When substitutional Te on the P site in orthorhombic Na3AlP2 [Ibam] (6.25% Te) is calculated with LDA, the computed largest energy gap near the Fermi level is 1.113 eV and the computed energy separation between the highest filled and lowest empty states is 0.000 eV. We ran LDA on neutral antisite In on the Al sublattice in tetragonal ordered In0.5Al0.5Sb [P-4m2] (32-atom cell) and found that its computed largest energy gap near the Fermi level is 0.434 eV and its computed energy separation between the highest filled and lowest empty states is 0.434 eV. We ran HSE06@PBE on a neutral F vacancy (next to 3 H) in KH3F4 [R-3c] (32-atom cell) and found that its computed largest energy gap near the Fermi level is 6.372 eV, its computed energy separation between the highest filled and lowest empty states is 1.924 eV, its cell spin magnetic moment is 1 Bohr magnetons and its largest local magnetic moment (spin contribution) is 0.061 Bohr magnetons. When a neutral Ti vacancy in orthorhombic TiSi2O6 [C222] (36-atom cell) is calculated with HSEsol (remark: doubtful), the computed largest energy gap near the Fermi level is 2.445 eV. We ran LDA on substitutional Te on the As site in wurtzite AlAs (1 in 18) and found that its computed largest energy gap near the Fermi level is 1.579 eV and its computed energy separation between the highest filled and lowest empty states is 0.000 eV. In the lab, undoped AlAs (phase not stated) shows a band gap of 2.23 eV (4 K, indirect). We ran PBEsol on a neutral O vacancy (site 1 of 2) in trirutile MgSb2O6 (36-atom cell) and found that its computed largest energy gap near the Fermi level is 1.012 eV and its computed energy separation between the highest filled and lowest empty states is 1.012 eV. As measured, undoped MgSb2O6 (P42/mnm) has an optical gap of 4.3 eV (powder, optical). When a neutral O vacancy in rhombohedral ordered Mg0.5Zn0.5O [R-3m] (28-atom cell) is calculated with B3LYP, the computed largest energy gap near the Fermi level is 4.094 eV and the computed energy separation between the highest filled and lowest empty states is 4.094 eV. Measurements on Mg0.5Zn0.5O (alloy, P63mc) find a band gap of 4.5 eV (film). When an ultrathin sheet of ScBiSSeTe is calculated with HSE06, the computed largest energy gap near the Fermi level is 1.232 eV and the computed energy separation between the highest filled and lowest empty states is 1.232 eV.